Computed values

| crystal | symmetry | case | method | remark | result | experimental value |
|---|---|---|---|---|---|---|
| HP3-silicon disulfide | - | Si-site Zn (Zn_Si), on 1 of 8 sublattice sites | HSE03 | - | computed maximum bandgap in the neighbourhood of the Fermi energy 3.413 eV; computed HOMO-LUMO gap 0.000 eV; total magnetic moment per cell 2 Bohr magnetons; highest spin magnetic moment among all atomic sites 0.250 Bohr magnetons | - |
| SnSSe | P3m1 | - | HSE06+D3(BJ) | - | computed maximum bandgap in the neighbourhood of the Fermi energy 1.202 eV; computed HOMO-LUMO gap 1.202 eV | SnSSe (alloy, P-3m1): band gap = 1.59 eV (nanostructure, diffuse reflectance) |
| V2InYO8 | I-4m2 | vanadium-site Nb (Nb_V) (site 2 of 2), on 1 of 6 sublattice sites | DFT-HSE06 | - | computed maximum bandgap in the neighbourhood of the Fermi energy 4.248 eV; computed HOMO-LUMO gap 4.248 eV | - |
| AgRb2AsS4 | P-1 | S-site P (P_S) (site 3 of 4), on 1 of 16 sublattice sites | B3LYP | - | computed maximum bandgap in the neighbourhood of the Fermi energy 1.638 eV; computed HOMO-LUMO gap 1.638 eV; total magnetic moment per cell 1 Bohr magnetons; highest spin magnetic moment among all atomic sites 0.281 Bohr magnetons | - |
| HfTiSi2O8 | Cm | neutral O vacancy (site 2 of 8), 36-atom cell | r2SCAN0 | - | computed maximum bandgap in the neighbourhood of the Fermi energy 2.761 eV; computed HOMO-LUMO gap 2.062 eV; total magnetic moment per cell 0.000 Bohr magnetons; highest spin magnetic moment among all atomic sites 0.621 Bohr magnetons | - |
| pyrite-type SiN2 | - | Si-site Nb (Nb_Si), on 1 of 16 sublattice sites | DFT-HSE06 | doubtful | computed maximum bandgap in the neighbourhood of the Fermi energy 1.925 eV | - |
| Cu2MgSiS4 | Pmn21 | Cu-site W (W_Cu), on 1 of 8 sublattice sites | optB88-vdW | - | computed maximum bandgap in the neighbourhood of the Fermi energy 0.736 eV; computed HOMO-LUMO gap 0.313 eV | undoped Cu2MgSiS4 (orthorhombic, Pmn21): band gap = 3.2 eV |
| Al2Ga3ScN6 | P-4m2 | neutral vacant Ga site (Va_Ga) (site 1 of 2), 48-atom supercell | DD-r2SCANH | doubtful: the cell, or its vacuum, may be too small for this result | computed maximum bandgap in the neighbourhood of the Fermi energy 1.691 eV; computed HOMO-LUMO gap 1.691 eV; total magnetic moment per cell 1 Bohr magnetons; highest spin magnetic moment among all atomic sites 0.416 Bohr magnetons | - |
| Zn3Se2Te | Imm2 | - | DFT (LDA) | - | computed maximum bandgap in the neighbourhood of the Fermi energy 0.835 eV; computed HOMO-LUMO gap 0.835 eV | - |
| Mo3WS4Se4 | P-6m2 | - | HSE06+D3(BJ) | - | computed maximum bandgap in the neighbourhood of the Fermi energy 1.155 eV; computed HOMO-LUMO gap 1.155 eV | - |
| GdKTe2 | R-3m | neutral vacant K site (Va_K), 28-atom supercell | DFT-HSE06 | doubtful: the k-points may have missed a band edge, or a crossing of bands | computed maximum bandgap in the neighbourhood of the Fermi energy 2.121 eV | - |
| wurtzite gallium nitride | - | - | r2SCAN+D3(BJ) | - | computed maximum bandgap in the neighbourhood of the Fermi energy 2.412 eV; computed HOMO-LUMO gap 2.412 eV | band gap = 3.51 eV (wurtzite, 2 K) |
| rhombohedral antimony telluride | - | Sb-site Ag (Ag_Sb), on 1 of 14 sublattice sites | HSE06+D3(BJ) | doubtful: the k-mesh, or the interpolation on it, may be too coarse | computed maximum bandgap in the neighbourhood of the Fermi energy 0.310 eV | undoped Sb2Te3 (rhombohedral tetradymite-type, R-3m): band gap = 0.26 eV (4.2 K, tunnelling spectroscopy) |
| orthorhombic CuGeO3 | Pmma | S substituting for O (3-fold site), 1 in 18 | rVV10+U | not the ground state | computed maximum bandgap in the neighbourhood of the Fermi energy 0.878 eV; computed HOMO-LUMO gap 0.878 eV | undoped CuGeO3 (orthorhombic chain germanate, Pmma): band gap = 3.5 eV (optical absorption) |
| Al2BAs3 | Imm2 | - | DD-RSH-CAM | - | computed maximum bandgap in the neighbourhood of the Fermi energy 1.427 eV; computed HOMO-LUMO gap 1.427 eV | - |
| InCuSrS3 | Cmcm | - | DFT-HSE06 | - | computed maximum bandgap in the neighbourhood of the Fermi energy 1.706 eV; computed HOMO-LUMO gap 1.706 eV | - |
| Ba4As2ClI | P2/m | neutral native As interstitial (As_i), 32-atom supercell | DFT-HSE06 | doubtful | computed maximum bandgap in the neighbourhood of the Fermi energy 0.839 eV | - |
| Sr3Ga3Ge2TaO14 | P321 | neutral vacant Sr site (Va_Sr), 46-atom supercell | GAM | - | computed maximum bandgap in the neighbourhood of the Fermi energy 3.443 eV; computed HOMO-LUMO gap 0.043 eV | - |
| Al2Ge2O7 | P21/m | - | DFT-r2SCAN | - | computed maximum bandgap in the neighbourhood of the Fermi energy 3.810 eV; computed HOMO-LUMO gap 3.810 eV | - |
| m-lanthanum niobate | - | La-site Sc (Sc_La), 25% Sc doping | DFT-HSE06 | - | computed maximum bandgap in the neighbourhood of the Fermi energy 5.189 eV; computed HOMO-LUMO gap 5.189 eV | LaNbO4 (C2/c): optical gap = 4.35 eV (from a fit that allows for excitons, at an unstated temperature, by diffuse reflectance, on a powder) |
| SbBO3 | - | two-dimensional crystal | DFT-HSE06 | - | computed maximum bandgap in the neighbourhood of the Fermi energy 5.047 eV; computed HOMO-LUMO gap 5.047 eV | - |
| WMo4Se10 | Cm | - | HSE06+D3(BJ) | - | computed maximum bandgap in the neighbourhood of the Fermi energy 1.413 eV; computed HOMO-LUMO gap 1.413 eV | Mo0.8W0.2Se2 (alloy, P63/mmc): smallest direct gap = 1.55 eV (single crystal, 300 K, A exciton transition energy, exciton binding not added, piezoreflectance) |
| NpLi2Na2O5 | Cm | Na-site Pt (Pt_Na) (site 1 of 2), on 1 of 8 sublattice sites | DFT-HSE06 | doubtful: the cells may be in different spin or electronic states, so their differences needn't come from the stated change | computed maximum bandgap in the neighbourhood of the Fermi energy 1.849 eV; computed HOMO-LUMO gap 0.378 eV; highest spin magnetic moment among all atomic sites 1.357 Bohr magnetons | - |
| Al3Ga5P6As2 | Cm | Al-site Pb (Pb_Al) (next to 3 As and 1 P), on 1 of 6 sublattice sites | DFT-HSE06 | - | computed maximum bandgap in the neighbourhood of the Fermi energy 1.085 eV; computed HOMO-LUMO gap 0.000 eV | - |
| monoclinic aluminum niobate | C2/m | Al-site Ga (Ga_Al), 16.7% Ga doping | DFT-HSE06 | - | computed maximum bandgap in the neighbourhood of the Fermi energy 5.214 eV; computed HOMO-LUMO gap 5.214 eV | - |
| In8PAs7 | R3m | In-site Zn (Zn_In) (site 8 of 8), 4.17% Zn doping | DFT-HSE06 | doubtful: the cell isn't fully relaxed | computed maximum bandgap in the neighbourhood of the Fermi energy 0.447 eV; computed HOMO-LUMO gap 0.000 eV | - |
| AgNaF2 | R-3m | Na-site Hg (Hg_Na), on 1 of 7 sublattice sites | DFT-HSE06 | doubtful: a missing or small moment may come from starting with too little spin, or none | computed maximum bandgap in the neighbourhood of the Fermi energy 2.411 eV; computed HOMO-LUMO gap 0.000 eV; total magnetic moment per cell 0.000 Bohr magnetons; highest spin magnetic moment among all atomic sites 0.000 Bohr magnetons | - |
| MgNa3HP2O8 | P-1 | P-site Si (Si_P), on 1 of 6 sublattice sites | BEEF-vdW | - | computed maximum bandgap in the neighbourhood of the Fermi energy 4.955 eV; computed HOMO-LUMO gap 0.114 eV | - |
| HgMgSe2 | P1 | neutral vacant Se site (Va_Se) (site 2 of 4), 32-atom supercell | GW (G0W0 from r2SCAN) | - | computed maximum bandgap in the neighbourhood of the Fermi energy 2.065 eV; computed HOMO-LUMO gap 2.065 eV | - |
| NbLaBa2O6 | C2/m | Nb-site Sn (Sn_Nb), 25% Sn doping | DFT-r2SCAN | - | computed maximum bandgap in the neighbourhood of the Fermi energy 3.535 eV; computed HOMO-LUMO gap 0.000 eV | - |
| Pb2CaO2Cl2 | - | Pb-site In (In_Pb) in a sheet, on 1 of 10 sublattice sites | DFT-PBEsol | doubtful | computed maximum bandgap in the neighbourhood of the Fermi energy 1.157 eV | - |
| NiMnY2O6 | C2/m | neutral vacant Y site (Va_Y), 40-atom supercell | DFT-HSE06 | - | computed maximum bandgap in the neighbourhood of the Fermi energy 1.492 eV; computed HOMO-LUMO gap 0.000 eV; total magnetic moment per cell 17 Bohr magnetons; highest spin magnetic moment among all atomic sites 3.189 Bohr magnetons | NiMnY2O6 (P21/c): optical gap = 1.68 eV (assuming direct allowed transitions, at an unstated temperature, from a Tauc plot of absorption, on a polycrystal with some impurity phases) |